Computed values

Compound  Symmetry  Case  Functional  Remark  Result  lab value
ordered Hg0.25Cd0.75O  Pmmm  -  r2SCAN  without LO-TO splitting  highest phonon wavenumber at q = 0 (without LO–TO splitting) 407 cm^-1  -
SbNO  Cc  -  BEEF-vdW  -  cell volume per atom 21 Å³/atom  -
GdTeSe2O  P4/nmm  +3.6% shear deformation between [100] and [001]  PBEsol  without LO-TO splitting  highest phonon wavenumber at q = 0 (without LO–TO splitting) 442 cm^-1  -
Cs2K2TiTe4  C222  -  r2SCAN  without LO-TO splitting  highest phonon wavenumber at q = 0 (without LO–TO splitting) 284 cm^-1  -
wurtzite GaN  P63mc  +1% biaxial strain in the (10-10) plane  r2SCAN  without LO-TO splitting  highest phonon wavenumber at q = 0 (without LO–TO splitting) 681 cm^-1  unstrained GaN (P63mc): highest zone-centre phonon 692 cm⁻¹ (300 K, inelastic x-ray scattering)
ScRhZn4  F-43m  +1.2% uniaxial strain along [001]  r2SCAN  -  cell volume per atom 14 Å³/atom  -
CoAuIn3  P3m1  -  PBEsol  -  cell volume per atom 19 Å³/atom  -
CsNaCrCl6  P312  cell parameters taken from CsNaMoCl6  MVS  -  net magnetization 0.2 Bohr magnetons per atom  -